Calculated properties

compound & symmetry & system & lab value & theory & result \\
\hline
Ti$_{6}$CN$_{5}$ & P2/m & - & - & GFN1-xTB (tight binding) & lowest Γ-point phonon frequency excluding acoustic modes (imaginary reported as negative) 125.5 1/cm \\
K$_{4}$CuAs$_{2}$ & R$\bar{3}$m & - & - & PET-OMat-S (machine-learned potential) & lowest Γ-point phonon frequency excluding acoustic modes (imaginary reported as negative) 42.77 1/cm \\
PbAl$_{2}$HfO$_{6}$ & Imm2 & - & - & MACE-MPA-0 (machine-learned potential) & lowest Γ-point phonon frequency excluding acoustic modes (imaginary reported as negative) -169.7 1/cm \\
ordered Ga$_{0.5}$Al$_{0.5}$Sb & P$\bar{4}$m2 & - & - & PBE+D3(BJ) & lowest Γ-point phonon frequency excluding acoustic modes (imaginary reported as negative) 54.77 1/cm \\
Mg$_{2}$Zn$_{2}$SSe$_{3}$ & P3m1 & - & - & DFT (PBEsol) & lowest Γ-point phonon frequency excluding acoustic modes (imaginary reported as negative) 39.81 1/cm; mean electronic dielectric constant ε$_{∞}$ 5.706; orientationally averaged refractive index in the long-wavelength limit 2.389 \\
WSSe & P$\bar{6}$m2 & (0001) biaxial strain, ε$_{∥}$ = -2.4%, ε$_{⊥}$ = 0 & - & PBE+D3(BJ) & lowest Γ-point phonon frequency excluding acoustic modes (imaginary reported as negative) 22.06 1/cm \\
Pb$_{2}$CdF$_{6}$ & I4/mmm & - & Pb2CdF6 (alloy, Fm-3m): refractive index 1.7049 (at 632.8 nm, 293 K, prism refractometer) & DFT (PBE) & lowest Γ-point phonon frequency excluding acoustic modes (imaginary reported as negative) -68.09 1/cm; mean electronic dielectric constant ε$_{∞}$ 3.307; orientationally averaged refractive index in the long-wavelength limit 1.818; birefringence Δn (n$_{e}$ − n$_{o}$) -0.005 \\
Cs$_{3}$Ta$_{2}$NbO$_{9}$ & P$\bar{3}$m1 & - & - & SevenNet-l3i5 (machine-learned potential) & lowest Γ-point phonon frequency excluding acoustic modes (imaginary reported as negative) -267.1 1/cm \\